Calculated properties

PBEsol predicts that CoNiSi₄ in C2/m (biaxial ε_∥ = +1.5%, (001) plane) has a lattice constant a of 12.69 Å, a lattice constant b of 3.825 Å, a lattice constant c of 6.462 Å, a density of 4.961 g/cm³, a mean distance to the nearest neighbour of 2.302 Å and a shortest distance from Si to its first shell of neighbours of 2.282 Å.

PBEsol predicts that CrN₃NbTi in P3m1 (biaxial ε_∥ = -1%, (0001) plane) has a lattice constant a of 2.974 Å, a lattice constant c of 7.299 Å, a density of 6.971 g/cm³, a mean distance to the nearest neighbour of 2.079 Å, a shortest distance from N to its first shell of neighbours of 2.043 Å and a longest distance from N to its first shell of neighbours of 2.185 Å.

PBE predicts that AuCuO₂ in R3̄m (under 6 GPa) has a lattice constant a of 2.987 Å, a lattice constant c of 18.23 Å, a density of 10.34 g/cm³, a mean distance to the nearest neighbour of 2.008 Å, a shortest distance from O to its first shell of neighbours of 2.007 Å and a longest distance from O to its first shell of neighbours of 2.011 Å.

PBE predicts that ordered Mg₀.₂₅Zn₀.₇₅O in Pmm2 ([100] axis strained uniaxially by -0.8%) has a lattice constant a of 3.247 Å, a lattice constant b of 6.521 Å, a lattice constant c of 4.631 Å, a density of 4.817 g/cm³, a mean distance to the nearest neighbour of 1.992 Å and a shortest distance from Zn to its first shell of neighbours of 1.996 Å.

PBE+D3(BJ) gives ordered Hf₀.₅Ti₀.₅GeO₄ in Pmm2 ([010] axis strained uniaxially by +3%) a lattice constant a of 3.041 Å, a lattice constant b of 3.791 Å, a lattice constant c of 11.83 Å, a density of 6.082 g/cm³, a mean distance to the nearest neighbour of 1.899 Å and a shortest distance from O to its first shell of neighbours of 1.806 Å.

PBE predicts that CdLu₄Ni in F4̄3m has a lattice constant a of 13.20 Å. Measurements on it find a = 13.219 Å (Guinier powder X-ray diffraction).

PBE gives As₂Nb₃P₄Ta₃ in Cm a lattice constant a of 12.02 Å, a lattice constant b of 3.363 Å, a lattice constant c of 10.21 Å, a density of 9.190 g/cm³, a mean distance to the nearest neighbour of 2.552 Å and a β of the conventional cell of 106.5 °.

PBEsol predicts that Ba₂O₉SrTi₃ in Cmmm (biaxial ε_∥ = +1.5%, (001) plane) has a lattice constant a of 5.675 Å, a lattice constant b of 17.00 Å, a lattice constant c of 3.911 Å, a density of 5.719 g/cm³, a mean distance to the nearest neighbour of 2.141 Å and a shortest distance from O to its first shell of neighbours of 1.956 Å.

LDA predicts that ordered HgS₀.₅Te₀.₅ in R3m ([112̄0] axis strained uniaxially by +0.75%) has a lattice constant a of 4.323 Å, a lattice constant c of 21.28 Å, a density of 8.065 g/cm³, a mean distance to the nearest neighbour of 2.585 Å, a shortest distance from Hg to its first shell of neighbours of 2.503 Å and a longest distance from Hg to its first shell of neighbours of 2.776 Å.

LDA gives KLaTi2O6 in P4/mmm (+1% biaxial strain in the (001) plane) a lattice constant a of 3.858 Å, a lattice constant c of 7.825 Å, a density of 5.274 g/cm³, a mean distance to the nearest neighbour of 2.082 Å, a shortest distance from La to its first shell of neighbours of 2.631 Å and a longest distance from La to its first shell of neighbours of 2.751 Å.

PBEsol gives ordered YIn₀.₅Ga₀.₅O₃ in P6̄m2 a lattice constant a of 3.588 Å, a lattice constant c of 11.80 Å, a density of 5.783 g/cm³, a mean distance to the nearest neighbour of 2.058 Å, a shortest distance from In to its first shell of neighbours of 2.072 Å and a longest distance from In to its first shell of neighbours of 2.122 Å.

PBE gives Nd2Mn3Ge3Si2 in Ibam a lattice constant a of 9.787 Å, a lattice constant b of 12.34 Å and a lattice constant c of 5.772 Å.

r2SCAN gives HfO₄Sn in P4/mmm (under 8 GPa) a lattice constant a of 3.542 Å, a lattice constant c of 5.011 Å, a density of 9.540 g/cm³, a mean distance to the nearest neighbour of 2.168 Å, a shortest distance from Hf to its first shell of neighbours of 2.167 Å and a longest distance from Hf to its first shell of neighbours of 2.167 Å.

r2SCAN gives ordered In₀.₄Ga₀.₄Al₀.₂As in Cm ([001] axis strained uniaxially by +0.5%) a lattice constant a of 21.49 Å, a lattice constant b of 4.120 Å, a lattice constant c of 5.862 Å, a density of 5.123 g/cm³, a mean distance to the nearest neighbour of 2.488 Å and a shortest distance from In to its first shell of neighbours of 2.606 Å.

PBEsol gives AgBiO3 in R-3 a lattice constant a of 5.703 Å, a lattice constant c of 15.35 Å, a density of 8.409 g/cm³, a mean distance to the nearest neighbour of 2.172 Å, a shortest distance from Bi to its first shell of neighbours of 2.143 Å and a longest distance from Bi to its first shell of neighbours of 2.194 Å. Experiment gives it a = 5.641, c = 16.118 Å (neutron powder diffraction) and a density of 8.18 g/cm³ (ilmenite-type, 296 K, from unit cell, neutron powder diffraction).

PBEsol gives Mn2IrCo in C2/m (+1% biaxial strain in the (001) plane) (remark: not the ground state) a lattice constant a of 8.393 Å, a lattice constant b of 2.586 Å, a lattice constant c of 4.286 Å, a density of 13.12 g/cm³, a mean distance to the nearest neighbour of 2.437 Å and a shortest distance from Mn to its first shell of neighbours of 2.376 Å.

rev-vdW-DF2 predicts that AlB₂N₃ in Cm (under 12 GPa) has a lattice constant a of 4.607 Å, a lattice constant b of 7.884 Å, a lattice constant c of 3.059 Å, a density of 2.997 g/cm³, a mean distance to the nearest neighbour of 1.506 Å and a shortest distance from Al to its first shell of neighbours of 1.811 Å.

r2SCAN predicts that AlInO₄Zn in Imma has a lattice constant a of 5.907 Å, a lattice constant b of 6.127 Å, a lattice constant c of 8.585 Å, a density of 5.797 g/cm³, a mean distance to the nearest neighbour of 1.971 Å and a shortest distance from In to its first shell of neighbours of 2.130 Å.

PBE predicts that Ag₃CdNiSe₄ in P4̄3m (without spin polarization) has a lattice constant a of 6.104 Å, a density of 5.918 g/cm³ and a mean distance to the nearest neighbour of 2.560 Å.

r2SCAN predicts that BBaCuLaO₅ in P4bm has a lattice constant a of 5.558 Å, a lattice constant c of 7.556 Å, a density of 6.125 g/cm³, a mean distance to the nearest neighbour of 1.859 Å, a shortest distance from O to its first shell of neighbours of 1.383 Å and a longest distance from O to its first shell of neighbours of 1.984 Å. Experimentally, it has a = 5.574, c = 7.505 Å (diffraction).

LDA predicts that Zr5C3Si2 in R-3m (at 12 GPa) has a lattice constant a of 3.213 Å, a lattice constant c of 47.27 Å, a density of 6.463 g/cm³, a mean distance to the nearest neighbour of 2.337 Å, a shortest distance from C to its first shell of neighbours of 2.213 Å and a longest distance from C to its first shell of neighbours of 2.302 Å.

PBEsol gives GeSe₄Te in Cmmm (under 3 GPa) (remark: doubtful: the cell's symmetry or starting geometry may have kept it from a lower structure) a lattice constant a of 8.376 Å, a lattice constant b of 8.552 Å, a lattice constant c of 4.193 Å, a mean distance to the nearest neighbour of 2.579 Å, a shortest distance from Ge to its first shell of neighbours of 2.545 Å and a longest distance from Ge to its first shell of neighbours of 2.567 Å.

PBEsol predicts that ordered Ga₀.₂Al₀.₈As in R3m (biaxial ε_∥ = +1%, (112̄0) plane) has a lattice constant a of 4.040 Å, a lattice constant c of 49.65 Å, a density of 3.953 g/cm³, a mean distance to the nearest neighbour of 2.465 Å, a shortest distance from As to its first shell of neighbours of 2.463 Å and a longest distance from As to its first shell of neighbours of 2.479 Å.

PBE gives C₃HfNb₂ in C2/m (C2/m ordering, 44% unlike pairs) a lattice constant a of 10.64 Å, a lattice constant b of 3.201 Å, a lattice constant c of 9.075 Å, a density of 9.519 g/cm³, a mean distance to the nearest neighbour of 2.243 Å and a β of the conventional cell of 115.4 °.

PBE predicts that HfTiO4 in P2/c (+0.5% uniaxial strain along [001]) has a lattice constant a of 4.761 Å, a lattice constant b of 5.614 Å, a lattice constant c of 5.106 Å, a density of 7.071 g/cm³, a mean distance to the nearest neighbour of 1.946 Å and a shortest distance from Ti to its first shell of neighbours of 1.901 Å. As measured, unstrained HfTiO4 (Pbcn) has a density of 7.21 g/cm³.

PBEsol predicts that Ga2AsSb in P-4m2 (at 0.5 GPa) has a lattice constant a of 4.172 Å, a lattice constant c of 11.72 Å, a density of 5.473 g/cm³, a mean distance to the nearest neighbour of 2.535 Å, a shortest distance from Ga to its first shell of neighbours of 2.492 Å and a longest distance from Ga to its first shell of neighbours of 2.608 Å.

PBE predicts that CdZnSeTe in R3m has a lattice constant a of 4.359 Å, a lattice constant c of 21.68 Å, a density of 5.367 g/cm³ and a mean distance to the nearest neighbour of 2.638 Å.

PBEsol gives cubic K3Sb in Fm-3m (at 0.5 GPa) a lattice constant a of 8.282 Å, a density of 2.795 g/cm³, a mean distance to the nearest neighbour of 3.586 Å, a shortest distance from Sb to its first shell of neighbours of 3.586 Å, a longest distance from Sb to its first shell of neighbours of 3.586 Å and a change in volume of -3.130 %. Experiment gives K3Sb (Fm-3m) at ambient pressure a = 8.493 Å (powder). Experiment gives K3Sb (cubic, BiF3 type, Fm-3m) at ambient pressure a density of 2.59 g/cm³ (X-ray density).

PBEsol gives Y2TaNbO8 in P-4m2 a lattice constant a of 3.990 Å, a lattice constant c of 10.97 Å, a density of 5.513 g/cm³, a mean distance to the nearest neighbour of 2.009 Å, a shortest distance from O to its first shell of neighbours of 1.957 Å and a longest distance from O to its first shell of neighbours of 2.143 Å.

r2SCAN gives O₁₀Ta₃V in Pm (under 10 GPa) a lattice constant a of 3.830 Å, a lattice constant b of 3.732 Å, a lattice constant c of 12.56 Å, a density of 6.973 g/cm³, a mean distance to the nearest neighbour of 1.841 Å and a shortest distance from V to its first shell of neighbours of 1.604 Å.

PBEsol gives Al₃CoCu₃ in Imm2 (biaxial ε_∥ = +0.75%, (100) plane) a lattice constant a of 2.757 Å, a lattice constant b of 3.446 Å, a lattice constant c of 18.34 Å, a density of 6.299 g/cm³, a mean distance to the nearest neighbour of 2.484 Å and a shortest distance from Co to its first shell of neighbours of 2.415 Å.

PBE+D3(BJ) gives S₃SeTaW in P3m1 (biaxial ε_∥ = +1%, (0001) plane) a lattice constant a of 3.288 Å, a lattice constant c of 12.20 Å, a density of 7.852 g/cm³, a mean distance to the nearest neighbour of 2.465 Å, a shortest distance from Ta to its first shell of neighbours of 2.448 Å and a longest distance from Ta to its first shell of neighbours of 2.582 Å.